Calculated properties

ordered Ta$_{0.5}$Nb$_{0.5}$SSe, two-dimensional (2D) nanosheet, uniaxial strain ε$_{xx}$ = -2%, x ∥ shortest lattice vector
functional: PET-OMat-S (machine-learned potential)
E$_{strained}$ − E$_{unstrained}$: 3.043 meV atom⁻¹
uniaxial stress as force per unit width (positive for tension): -1.472 N/m

ordered Hf$_{0.25}$Ti$_{0.75}$O$_{2}$ in P2/m, under biaxial strain of -0.5% in the (001) plane
functional: DFT (PBE)
mean atomic volume: 11 Å³ per atom

Al$_{2}$NiRu in Cmmm, uniaxially strained by +1% along [100]
functional: DFT (PBEsol)
density of states N(E) averaged over approximately E$_{F}$ ± 0.2 eV: 0.242 states/eV per atom
E$_{strained}$ − E$_{unstrained}$: 0.934 meV atom⁻¹
uniaxial stress (tension positive): 2.523 GPa

cadmium chloride (CdCl$_{2}$) in R$\bar{3}$m, under biaxial strain of +0.75% in the (0001) plane
functional: r2SCAN+D3(BJ)
unit-cell parameter a: 3.871 angstrom
lattice parameter c: 17.25 angstrom
density: 4.082 g/cc
⟨d$_{NN}$⟩: 2.648 angstrom
distance from chlorine to the closest atom in its first coordination shell: 2.648 angstrom
d$_{max}$ from Cl to its first coordination shell: 2.648 angstrom
experiment: unstrained CdCl2 (hexagonal, R-3m): a = 3.854, c = 17.46 Å, density 4.05 g/cm³

platinum diarsenide (PtAs$_{2}$) in C2/c
functional: DFT (PBE)
mean atomic volume: 21 Å³ per atom
experiment: PtAs2 (Pa-3): volume 17.71 Å³/atom (diffraction)

BSi$_{2}$Ta$_{6}$ in P$\bar{6}$2m
functional: revPBE
density of states N(E) averaged over approximately E$_{F}$ ± 0.2 eV: 1.002 states/eV per atom

MnNi$_{2}$O$_{3}$ in Immm
functional: r2SCAN meta-GGA
magnetic moment per atom: 0.0 μB/atom

strontium titanate (SrTiO$_{3}$) in P4mm
functional: DFT (PBEsol)
direction-averaged optical dielectric constant: 6.183
n$_{∞}$ (orientational average): 2.486
experiment: SrTiO3 (Pm-3m): electronic permittivity 6.1 (from refractive index squared), refractive index 2.417 (at 580 nm)